[SCAN] ScAlN2 (space group P4/mmm): theoretical smallest valence-to-conduction band gap at the same k-point = 1.122 eV
[HSE06@PBE] MgSrSe₂ (space group R3̄m), +1.5% biaxial strain in the (0001) plane: theoretical smallest valence-to-conduction band gap at the same k-point = 3.096 eV
[DFT-HSE06] OsSbSe (space group P2₁/c), +2.4% biaxial strain in the (001) plane: theoretical smallest valence-to-conduction band gap at the same k-point = 1.921 eV
[revPBE] cubic perovskite rubidium zinc fluoride (space group Pm3̄m), +1.5% shear strain between [110] and [001]: theoretical smallest valence-to-conduction band gap at the same k-point = 5.407 eV
[PBE0] AlInPAs (space group P3m1): theoretical smallest valence-to-conduction band gap at the same k-point = 2.259 eV
[GW (G₀W₀@PBE)] GaScYN₃ (space group P3m1), -2.4% biaxial strain in the (0001) plane: theoretical smallest valence-to-conduction band gap at the same k-point = 2.382 eV
[HSEsol] AlBP₂ (space group P4̄m2): theoretical smallest valence-to-conduction band gap at the same k-point = 1.455 eV
[DFT-PBEsol] AlOCl (aluminum oxychloride), two-dimensional (2D) nanosheet: theoretical smallest valence-to-conduction band gap at the same k-point = 6.120 eV
[DFT-PBEsol] Zr₃Hf₃Ge₂O₁₆ (space group C2): theoretical smallest valence-to-conduction band gap at the same k-point = 4.197 eV
[DFT-HSE06] NbCu₃Se₃S (space group R3m): theoretical smallest valence-to-conduction band gap at the same k-point = 2.792 eV
[optB86b-vdW] WS₂ (tungsten disulfide) (space group P6₃/mmc), -1.2% biaxial strain in the (0001) plane: theoretical smallest valence-to-conduction band gap at the same k-point = 1.983 eV [lab value: unstrained WS2 (P63/mmc): smallest direct gap 1.97 eV (spectroscopic ellipsometry)]
[DFT-PBEsol] ordered AlAs₀.₅Sb₀.₅ (space group P4̄m2), on the lattice of Ga2AsSb: theoretical smallest valence-to-conduction band gap at the same k-point = 0.623 eV
[HSE06@PBE] ordered GaAs₀.₅P₀.₅ (space group Cm), +2% uniaxial strain along [001]: theoretical smallest valence-to-conduction band gap at the same k-point = 1.775 eV [lab value: GaAs0.5P0.5 (alloy, F-43m): smallest direct gap 2.04 eV (polycrystal, 1e+17 carriers per cm³, 300 K, electroreflectance)]
[RPBE] Ruddlesden–Popper Ti₂Sr₃O₇: theoretical smallest valence-to-conduction band gap at the same k-point = 2.247 eV
[DFT-r2SCAN] h-boron nitride (space group P6₃/mmc), -2% biaxial strain in the (0001) plane: theoretical smallest valence-to-conduction band gap at the same k-point = 4.332 eV [lab value: BN (hexagonal (layered), P63/mmc): smallest direct gap 6.42 eV (film, 300 K, photocurrent excitation spectroscopy)]
[GLLB-SC] 3C-silicon carbide (space group F4̄3m), +1.5% shear strain between [001] and [110]: theoretical smallest valence-to-conduction band gap at the same k-point = 5.467 eV [lab value: unstrained SiC (cubic, F-43m): smallest direct gap 6.0 eV (300 K)]
[PW91] Mo₃Se₅S, two-dimensional (2D) nanosheet, +1.5% biaxial strain in its plane: theoretical smallest valence-to-conduction band gap at the same k-point = 1.338 eV
[DFT-PBE] SnTiHf₂S₈, two-dimensional (2D) nanosheet, +1.6% biaxial strain in its plane: theoretical smallest valence-to-conduction band gap at the same k-point = 0.737 eV
[revPBE] VYN₂Br₂ (space group R3m), at 1.5 GPa: theoretical smallest valence-to-conduction band gap at the same k-point = 1.205 eV
[HSEsol] BSnN₂Cl (space group I4̄m2): theoretical smallest valence-to-conduction band gap at the same k-point = 2.536 eV
[r2SCAN+SOC] B3 aluminum antimonide: theoretical smallest valence-to-conduction band gap at the same k-point = 1.604 eV [lab value: smallest direct gap 2.3 eV]
[PBEsol0] Hg2SSe (space group P-4m2), +1% biaxial strain in the (001) plane, other dimensions held: theoretical smallest valence-to-conduction band gap at the same k-point = 0.590 eV
[HSE03] InScYN₃ (space group I4mm), +1% biaxial strain in the (100) plane: theoretical smallest valence-to-conduction band gap at the same k-point = 1.508 eV
[HSE06@PBE] wurtzite ZnS (space group P63mc): theoretical smallest valence-to-conduction band gap at the same k-point = 3.482 eV [lab value: band gap 3.91 eV (2H, 2 K, gap at Gamma)]
[optB88-vdW] ordered W₀.₅Mo₀.₅Se₂ (space group C2/m), -4.5% uniaxial strain along [010], other dimensions held: theoretical smallest valence-to-conduction band gap at the same k-point = 1.072 eV [lab value: unstrained W0.5Mo0.5Se2 (alloy, P63/mmc): smallest direct gap 1.56 eV (optical absorption at room temperature)]
[PBE0@PBE] α-Si3N4 (space group P31c), +1.6% uniaxial strain along [11-20]: theoretical smallest valence-to-conduction band gap at the same k-point = 6.679 eV [lab value: unstrained Si3N4 (P31c): optical gap 5.6 eV (powder, diffuse reflectance edge)]
[LDA (VWN)] Bi₂Pb₂Se₅ (space group P3̄m1), -1% biaxial strain in the (0001) plane: theoretical smallest valence-to-conduction band gap at the same k-point = 0.330 eV
[DFT-PBEsol] InSc₂YN₄ (space group Cm), +1.5% uniaxial strain along [100]: theoretical smallest valence-to-conduction band gap at the same k-point = 0.636 eV
[DFT-PBE] Hf3Se5S, sheet, +2.4% biaxial strain in its plane: theoretical smallest valence-to-conduction band gap at the same k-point = 1.573 eV
[HSE06@PBE] Sn₂GeSi₃N₈ (space group Pm), +0.5% biaxial strain in the (001) plane: theoretical smallest valence-to-conduction band gap at the same k-point = 3.416 eV
[HSE06@PBE] Ga₃AlLi₄O₈ (space group P1), +2.4% biaxial strain in the (001) plane, other dimensions held: theoretical smallest valence-to-conduction band gap at the same k-point = 5.291 eV
[DFT-PBEsol] BaLiAs (space group P6̄m2): theoretical smallest valence-to-conduction band gap at the same k-point = 0.520 eV